{"compound": "PbGeBr2I2", "space_group": "R-3m", "method": "rev-vdW-DF2", "hole effective mass (harmonic mean over directions) [mₑ]": 1.276}
{"compound": "hexagonal Sn4AlInO2", "space_group": "P-6m2", "method": "vdW-DF2", "remark": "doubtful: it includes the strain energy of another functional's geometry", "formation energy from the elements [eV atom⁻¹]": -0.3}
{"compound": "Mn5NiSnGe", "space_group": "Amm2", "method": "PET-OMat-S (machine-learned potential)", "formation energy from the elements [eV atom⁻¹]": 0.0}
{"compound": "tetragonal MoLaNaO5", "space_group": "P4/nmm", "method": "r2SCAN meta-GGA", "remark": "doubtful: it includes the strain energy of another functional's geometry", "formation energy from the elements [eV atom⁻¹]": -2.7}
{"compound": "PtNiTe2", "space_group": "R3m", "system": "-0.5% biaxial strain in the (0001) plane", "method": "DFT-LDA", "mean density of states in a window of roughly ±0.2 eV centred on EF [states/eV per atom]": 0.496, "mean magnitude of the group velocity on the Fermi surface [10⁵ m/s]": 7.102, "energy relative to the unstrained structure [meV atom⁻¹]": 0.438, "mean in-plane normal stress in the tension-positive convention [GPa]": -0.802}
{"compound": "tetragonal zinc(II) oxide (ZnO)", "space_group": "P4_2/mnm", "method": "HSE06@PBE", "calculated lowest direct band-gap energy E_dir [eV]": 2.585, "expt.": "ZnO (P63mc): band gap 3.2 eV (300 K)"}
{"compound": "trigonal AlScN2", "space_group": "P3m1", "system": "at 12 GPa", "method": "DFT (PBE)", "lattice parameter a [Å]": 3.294, "c-axis lattice parameter [Å]": 4.997, "mass density [g/cm³]": 3.535, "mean NN distance [Å]": 1.914, "shortest center-to-vertex distance in the Sc coordination polyhedron [Å]": 1.989, "distance from scandium to the furthest atom in its first coordination sphere [Å]": 2.120}
{"compound": "alpha-cristobalite silicon dioxide", "space_group": "P4_12_12", "method": "DFT (PBEsol)", "relative total energy (Ama2 phase taken as zero) [meV atom⁻¹]": 1.34}
{"compound": "rhombohedral BiSbSe2Te", "space_group": "R3m", "method": "PBE+D3(BJ)", "frequency of the lowest Γ-point optical mode (negative values denote imaginary frequencies) [cm-1]": 50.15}
{"compound": "rhombohedral Fe3Cr", "space_group": "R-3m", "method": "PET-OMat-S (machine-learned potential)", "remark": "not the ground state", "bulk modulus [GPa]": 99}
{"compound": "cubic Sc4ZnMgO8", "space_group": "F-43m", "system": "+2.4% axial strain in the [001] direction", "method": "rev-vdW-DF2", "hole effective mass (harmonic mean over directions) [mₑ]": 1.143}
{"compound": "tetragonal MnLiAgS2", "space_group": "I-4m2", "method": "SevenNet-0 (machine-learned potential)", "remark": "not the ground state", "frequency of the lowest Γ-point optical mode (negative values denote imaginary frequencies) [cm-1]": -80.95}
{"compound": "trigonal PtSn3Se8", "space_group": "P-3m1", "system": "(0001) biaxial strain, ε = -2%", "method": "rev-vdW-DF2", "volume per atom [A^3/atom]": 24}
{"compound": "trigonal Ga2InScO6", "space_group": "P3m1", "system": "at 2 GPa", "method": "GW (G0W0@PBE)", "calculated lowest direct band-gap energy E_dir [eV]": 3.457}
{"compound": "trigonal HfMgCu2S4", "space_group": "P-3m1", "method": "r2SCAN meta-GGA", "mean density of states in a window of roughly ±0.2 eV centred on EF [states/eV per atom]": 0.461}
{"compound": "tetragonal silver copper sulfide (AgCuS)", "space_group": "P4/nmm", "system": "(100) biaxial strain, ε = +2.4%", "method": "PET-MAD-S 1.6 (machine-learned potential)", "energy relative to the unstrained structure [meV atom⁻¹]": 5.783, "mean in-plane normal stress in the tension-positive convention [GPa]": 2.312}
{"compound": "cubic copper sulphate (CuSO4)", "space_group": "F-43m", "system": "at 1.5 GPa", "method": "DFT (PBEsol)", "volume per atom [A^3/atom]": 20, "expt.": "CuSO4 (Pnma) at ambient pressure: volume 11.36 Å³/atom (diffraction)"}
{"compound": "orthorhombic Cu3PBi", "space_group": "Pmm2", "method": "PET-MAD-S 1.6 (machine-learned potential)", "remark": "doubtful: it relaxed to a cell whose proportions differ from the given one's by over 8%", "bulk modulus [GPa]": 73}
{"compound": "tetragonal Ru3Sr2BaO9", "space_group": "P4/mmm", "system": "(100) biaxial strain, ε = -0.5%", "method": "MACE-MPA-0 (machine-learned potential)", "energy relative to the unstrained structure [meV atom⁻¹]": 0.433, "mean in-plane normal stress in the tension-positive convention [GPa]": -1.095}
{"compound": "In3GaSe3S", "space_group": "P3m1", "method": "vdW-DF-cx", "volume per atom [A^3/atom]": 27}
{"compound": "orthorhombic Zr2Pb2Se3Te3", "space_group": "Amm2", "method": "LDA (VWN)", "mean density of states in a window of roughly ±0.2 eV centred on EF [states/eV per atom]": 0.228}
{"compound": "monoclinic cuprous chromite (CuCrO2)", "space_group": "C2/m", "system": "using the PdCrO2 cell parameters", "method": "DFT (PBEsol)", "largest single-site spin moment (m_max) [μB]": 2.236, "expt.": "unstrained CuCrO2 (R-3m): ordered moment 2.8 μB (single crystal, for Cr, 5 K, neutron diffraction)"}
{"compound": "trigonal SnCdAg2", "space_group": "P3m1", "system": "(10-10) biaxial strain, ε = -1.5%", "method": "MACE-MPA-0 (machine-learned potential)", "volume per atom [A^3/atom]": 21}
{"compound": "cubic MnHgSi", "space_group": "F-43m", "method": "DFT (PBE)", "remark": "not the ground state", "mean density of states in a window of roughly ±0.2 eV centred on EF [states/eV per atom]": 0.503, "mean magnitude of the group velocity on the Fermi surface [10⁵ m/s]": 5.164, "spin polarization around the Fermi energy [%]": -35.18, "elastic modulus C11 [GPa]": 58.40, "elastic modulus C12 [GPa]": 72.77, "elastic modulus C44 [GPa]": 2.39}